Calculations on Cd$_{4}$ZnSe$_{2}$Te$_{3}$(11$\bar{2}$0) surface (R3m, No. 160) (4.4 Å thick film) with HSE06 hybrid DFT yield a computed direct band gap of 2.808 eV.
Calculations on the (100) surface of Mg2HfO4 (C2/m) (10.6 Å film) with HSE06 hybrid DFT yield a computed direct band gap of 5.727 eV.
Calculations on ScCuOS(11$\bar{2}$0) surface (R$\bar{3}$m, No. 166) (3.6 Å thick film) with HSE06 hybrid DFT yield a computed direct band gap of 2.472 eV.
With HSE06 hybrid DFT, we obtain for CaNiO$_{3}$(11$\bar{2}$0) surface (R$\bar{3}$c, No. 167) (8.0 Å thick film) (remark: doubtful) a computed direct band gap of 0.901 eV.
Calculations on the (100) surface of Sr4BiTe2Br (I4/mmm) (9.9 Å film) with HISS+SOC yield a computed direct band gap of 1.431 eV.
With N12, we obtain for a two-dimensional crystal of Pt$_{4}$S$_{2}$Se$_{3}$Te$_{3}$ (Cm, No. 8) (1-layer slab) a computed direct band gap of 0.647 eV.
With rVV10, we obtain for a two-dimensional crystal of 16H polytype of CdI$_{2}$ (P6$_{3}$mc, No. 186) (number of layers: 2) a computed direct band gap of 2.328 eV. Measurements on CdI2 (4-layer polytype, P-3m1) find a smallest direct gap of 3.6 eV (film, 150 nm, 295 K, optical absorption).
With HSE03, we obtain for InAl$_{2}$As$_{2}$Sb(100) surface (I$\bar{4}$m2, No. 119) (10.6 Å thick film) a computed direct band gap of 1.516 eV.
With HSE06 hybrid DFT, we obtain for the (010) surface of HgZn4SeTe4 (Cm) (6.4 Å film) a computed direct band gap of 2.376 eV.
With HSE06 hybrid DFT, we obtain for ZnHfN$_{2}$(11$\bar{2}$0) surface (P3m1, No. 156) (9.7 Å thick film) a computed direct band gap of 3.117 eV.
With HSE12+SOC, we obtain for a slab model of the (100) surface of AgAlO$_{2}$ (approx. thickness 11 Å, Cu instead of the outermost Ag) a computed direct band gap of 2.228 eV.
Calculations on a sheet of CoSBr (C2/m) (1 layer) with vdW-DF3-opt2 yield a computed direct band gap of 0.825 eV.
With optPBE-vdW, we obtain for a (11-20) film of KIrF6 (about 8 Å thick (on the ordered crystal's own axes), with Br for the outermost F) a computed direct band gap of 0.296 eV.
Calculations on Al$_{5}$P$_{2}$AsSb$_{2}$ (R3m, No. 160) with DFT-LDA yield a computed direct band gap of 0.389 eV.
Calculations on a slab model of the (110) surface of LiCl (approx. thickness 12 Å, Na instead of the outermost Li) with HSE06 hybrid DFT yield a computed direct band gap of 4.462 eV.
Calculations on the (100) surface of LaHS2 (P21/m) (15.6 Å film) with HSE06 hybrid DFT yield a computed direct band gap of 3.694 eV.
Calculations on In$_{2}$Ga$_{3}$P$_{4}$As(100) surface (Imm2, No. 44) (4.0 Å thick film) with r2SCAN meta-GGA yield a computed direct band gap of 1.648 eV.
Calculations on the (110) surface of CsRb4Br5 (I4/mmm) (13.9 Å film) with HISS+SOC yield a computed direct band gap of 5.606 eV.
Calculations on anti-K2NiF4-type K$_{4}$OBr$_{2}$ with HSE06 hybrid DFT yield a computed direct band gap of 2.204 eV.
Calculations on Hf$_{4}$ZrSe$_{10}$ (C2/m, No. 12) with HSE06+D3 yield a computed direct band gap of 1.560 eV.
Calculations on NaAlSe$_{2}$(100) surface (I4/mcm, No. 140) (7.5 Å thick film) with HISS yield a computed direct band gap of 3.963 eV.
With HSEsol, we obtain for Al$_{3}$AsSb$_{2}$(10$\bar{1}$0) surface (P6$_{3}$mc, No. 186) (3.7 Å thick film) a computed direct band gap of 2.198 eV.
With HSE06 hybrid DFT, we obtain for Ba$_{4}$P$_{2}$O(110) surface (Cmce, No. 64) (9.7 Å thick film) a computed direct band gap of 1.447 eV.
Calculations on TlAt(001) surface (Fm$\bar{3}$m, No. 225) (3.5 Å thick film) with HLE17 yield a computed direct band gap of 3.122 eV.